Hf2W2N5 (space group C2/m), +3% biaxial strain in the (001) plane
functional: LDA
volume per atom: 11 Å³ per atom

Al5As7Ga2 (space group No. 5), -3% biaxial strain in the (100) plane
functional: PBEsol
cell length a: 13.03 Å
lattice constant b: 5.510 Å
length of lattice vector c: 8.724 Å
D_calc: 4.268 g cm⁻³
avg. NN distance rNN: 2.427 Å
d_min(Ga–first shell): 2.432 Å

Cu2ZnSnS4 (copper zinc tin sulphide) (space group No. 82), -0.8% biaxial strain in the (001) plane
functional: PBEsol
volume per atom: 19 Å³ per atom
experimental value: unstrained Cu2ZnSnS4 (I-4): volume = 20.02 Å³/atom (293 K, diffraction)

CuF6FeSr (space group No. 163)
functional: r2SCAN
magnetic moment: 0.6 Bohr magnetons per atom

AlAsInP (space group No. 25)
functional: GW (G0W0 from PBE)
theoretical smallest valence-to-conduction band gap at the same k-point: 1.748 eV

WP (tungsten monophosphide) (space group No. 187), -3% biaxial strain in the (0001) plane
functional: PBE
theoretical E_gap: 0.0 eV
experimental value: unstrained WP (Pnma): band gap = 0 eV (a metal, no gap)

WSe2, sheet
functional: PBE
CBM depth below vacuum: 3.5 eV

AgCl2F2In (space group No. 99), at 2 GPa
functional: LDA (VWN)
near-Fermi-level density of states (DOS, window half-width ≈ 0.2 eV): 0.198 states/eV per atom

ordered Ta0.75Nb0.25C (space group No. 166), +3% biaxial strain in the (0001) plane
functional: PET-MAD-S 1.6 (machine-learned potential)
volume per atom: 11 Å³ per atom

ordered Ge1.5Si1.5Sb4 (space group No. 6)
functional: PET-OMat-S (machine-learned potential)
remark: without LO-TO splitting
top zone-centre optical mode: 320 cm-1

SnSSe (space group P-3m1)
functional: LDA
near-Fermi-level density of states (DOS, window half-width ≈ 0.2 eV): 0.455 states/eV per atom

BGaP2 (space group No. 160), -1.6% biaxial strain in the (0001) plane
functional: HSE06@PBE
theoretical smallest valence-to-conduction band gap at the same k-point: 2.145 eV